Crystal	Space group	Case	Theory	Remark	Result	measured
CuInSb	P4/nmm	on the lattice of AuInSb	DFT-PBEsol	-	ab-plane electron-phonon resistivity at 300 K 15.15 μΩ·cm; phonon contribution to the c-axis resistivity at 300 K 21.32 μΩ·cm; dimensionless electron–phonon coupling λel-ph 0.683; electron mean free path at 300 K 6.936 nm	-
In2AlBP4	I-42m	-	DFT (r2SCAN)	-	density ρ 4.008 g cm⁻³; nearest-neighbor distance averaged over all atoms 2.206 Å; a-axis lattice constant 5.424 Å; unit-cell edge length c 11.02 Å; average bond length from In to its 4 closest atoms 2.518 Å	-
Ti3Hf	Amm2	-	WC	-	mean density of states in a window of roughly ±0.2 eV centred on EF 1.118 states/eV per atom; Fermi velocity averaged over the Fermi surface 2.486 10⁵ m/s	-
Pt2IBr3	P1	-	WC	doubtful: it includes the strain energy of another functional's geometry	enthalpy of formation -0.31 eV per atom	-
CdI2-type hafnium(IV) sulfide	-	[11-20] axis strained uniaxially by -1.5%	SOGGA11-X	-	computed minimum direct band gap 4.510 eV	-
Ti4TaCu3	P4/mmm	-	MACE-MPA-0 (machine-learned potential)	-	isotropic shear modulus μ (Hill approximation) 27.16 GPa; isotropic Young's modulus in the Voigt–Reuss–Hill (VRH) scheme 75.93 GPa; C11 151.8 GPa; C12 95.06 GPa; C13 118.9 GPa; C33 151.1 GPa	-
Y3CoAl3Sn2	P-62m	-	optB88-vdW	-	mean atomic volume 21.5 A^3/atom	-
InBi	F-43m	-	PBEsol+D3(BJ)	-	computed E_gap 0.00 eV	-
orthorhombic cupric telluride	-	under biaxial strain of +4.5% in the (001) plane	rVV10	-	mean density of states in a window of roughly ±0.2 eV centred on EF 0.527 states/eV per atom; Fermi velocity averaged over the Fermi surface 5.200 10⁵ m/s; mean in-plane stress σ∥ (positive = tensile) 2.130 GPa	-
SiCN2	Pmn2_1	under biaxial strain of +2% in the (001) plane	optB88-vdW	-	mean atomic volume 9.3 A^3/atom	-
YAlO3 (yttrium monoaluminate)	R32	-	DFT (r2SCAN)	without LO-TO splitting	highest-frequency Γ mode without LO–TO splitting 716 cm⁻¹	-
2H-tantalum(IV) selenide	P6_3/mmc	[1-100] axis strained uniaxially by +0.8%	r2SCAN+D3(BJ)	-	mean atomic volume 22.4 A^3/atom	unstrained TaSe2 (P63/mmc): volume 21.58 Å³/atom (diffraction)
ZnCd2	Fm-3m	-	DFT-PBEsol	doubtful	mean density of states in a window of roughly ±0.2 eV centred on EF 0.341 states/eV per atom; Fermi velocity averaged over the Fermi surface 13.11 10⁵ m/s	-
CuPd3	I4/mmm	-	DFT (r2SCAN)	-	density ρ 11.23 g cm⁻³; nearest-neighbor distance averaged over all atoms 2.695 Å; a-axis lattice constant 3.811 Å; unit-cell edge length c 7.794 Å; average nearest-neighbor distance at the 12-coordinate Cu site 2.715 Å	-
Mg2SiGeAs4	I-4	-	DFT (r2SCAN)	without LO-TO splitting	highest-frequency Γ mode without LO–TO splitting 384 cm⁻¹	-
Cu2SbAsS8	C2	-	vdW-DF3-opt2	-	mean atomic volume 24.1 A^3/atom	-
ZrSnSSe3	P3m1	pressure: 1 GPa	PET-MAD-S 1.6+D3(BJ) (machine-learned potential)	-	mean atomic volume 24.5 A^3/atom	-
Hf2IrPd	I4/mmm	-	hybrid DFT (HSE06)	without LO-TO splitting	highest-frequency Γ mode without LO–TO splitting 146 cm⁻¹	-
CaSb2S3O	Cm	-	DFT (r2SCAN)	-	mean atomic volume 25.3 A^3/atom	-
InGaSSe	P6_3mc	sheared by +1.5% between the [1-100] and [0001] axes	MACE-MPA-0+D3(BJ) (machine-learned potential)	-	elastic strain energy 0.195 meV atom⁻¹; shear stress 0.159 GPa	-
H4ZnO2Br2	C2/m	-	HISS	-	computed minimum direct band gap 5.319 eV	-
K2NaInF6	I4/m	-	DFT-PBEsol	-	enthalpy of formation -2.74 eV per atom	-
Ti2N2O	I4/mmm	-	TASK	doubtful	electron effective mass m* 0.33 mₑ	-
SrOs2O6	P-31m	under biaxial strain of +1% in the (0001) plane	SevenNet-l3i5 (machine-learned potential)	-	elastic strain energy 2.168 meV atom⁻¹; mean in-plane stress σ∥ (positive = tensile) 2.467 GPa	-
Ti2Si	I4/mcm	-	r2SCAN+D3(BJ)+SOC	-	mean density of states in a window of roughly ±0.4 eV centred on EF 0.544 states/eV per atom	-
SiSn	P-6m2	under biaxial strain of +2% in the (0001) plane	DFT (r2SCAN)	-	a-axis lattice constant 4.317 Å; unit-cell edge length c 6.954 Å; density ρ 4.344 g cm⁻³; nearest-neighbor distance averaged over all atoms 2.508 Å; minimum first-shell distance around Si 2.377 Å; longest center-to-vertex distance in the Si coordination polyhedron 2.638 Å	-
KVBr4Cl2	I-4m2	-	WC	-	computed E_gap 0.48 eV	-
ReRh2	Cmcm	under biaxial strain of +1% in the (010) plane	hybrid DFT (HSE06)	-	mean atomic volume 13.8 A^3/atom	-
Hf2ZrNbN4	P-6m2	-	AM05	-	mean atomic volume 11.2 A^3/atom	-
Ga3AlP2As2	Fmm2	+3.6% shear strain between [010] and [001]	WC	-	elastic strain energy 5.186 meV atom⁻¹; shear stress 2.063 GPa	-
MnFe2Co3	P4/mmm	(110) in-plane biaxial strain of +2.4%, no out-of-plane cell relaxation	DFT (r2SCAN)	without LO-TO splitting	highest-frequency Γ mode without LO–TO splitting 300 cm⁻¹	-
CaCuIn5	P4/mmm	-	PET-OMat-S (machine-learned potential)	-	C44 12.82 GPa; Poisson's ratio (Hill) 0.326; polycrystalline P-wave velocity 2.931 km s⁻¹; polycrystalline shear wave velocity 1.490 km s⁻¹; Debye temperature ΘD from the average sound velocity 170.8 K	-